Ir₂Co₂Mg₂O₉ [P3̄c1] / PBE+U / net magnetization: 0.13 μB/atom
GaIn₂As₃ [Cm], ordered Cm structure / rSCAN (remark: doubtful: it includes the strain energy of another functional's geometry) / formation energy from the elements: -0.39 eV atom⁻¹
WTa₂C₃ [C2/m] / PBEsol / formation energy from the elements: -0.40 eV atom⁻¹
TaBiCa₂O₆ [P4/mmm] / RPBE / D(E) averaged from about 0.2 eV below to about 0.2 eV above E_F: 0.082 states/eV per atom
GeSi2N4 [Pm], at 4.5 GPa / PBEsol / cell parameter a: 7.701 angstrom / unit-cell parameter b: 2.950 angstrom / c lattice constant: 7.715 angstrom / calculated density: 4.034 g cm⁻³ / mean nearest-neighbour distance: 1.744 angstrom / min. Si–1NN distance: 1.713 angstrom
WZrSi [Ima2] / PET-OMAD-S (machine-learned potential) / V/N: 16.3 Å³ per atom
B20 MnSi, (001) plane strained biaxially by -0.75% / PBEsol / D(E) averaged from about 0.2 eV below to about 0.2 eV above E_F: 0.704 states/eV per atom / spin polarization near E_F: -31.05 % / largest local magnetic moment (spin contribution): 0.870 Bohr magnetons / strain energy E_s: 1.853 meV atom⁻¹ / direction-averaged in-plane stress σ_ip (positive for tension): -3.611 GPa [experiment: unstrained MnSi (cubic B20, P213): ordered moment = 0.4 μB (for Mn, 0 K)]
FeCdTe₂ [P4̄m2], (001) plane strained biaxially by +3% / PBE / largest local magnetic moment (spin contribution): 3.051 Bohr magnetons / strain energy E_s: 6.575 meV atom⁻¹ / direction-averaged in-plane stress σ_ip (positive for tension): 1.174 GPa
Mo₄SeTe₇ [P3m1] / rVV10 / calculated E_g (direct): 0.617 eV
In₂Ga₂SbBi₃ [Pm] / MACE-MPA-0 (machine-learned potential) (remark: without LO-TO splitting) / ω_max(Γ): 130 cm-1
SiGe [P3m1], uniaxial strain ε = -0.5% along [11̄00] / PBE (remark: without LO-TO splitting) / ω_max(Γ): 463 cm-1 [experiment: Si0.5Ge0.5 (diamond-type random alloy, Fd-3m): highest zone-centre phonon = 490 cm⁻¹ (film, 300 K, Raman scattering)]
HfTiCN [P4/mmm], (001) plane strained biaxially by -2% / MS2 / V/N: 10.5 Å³ per atom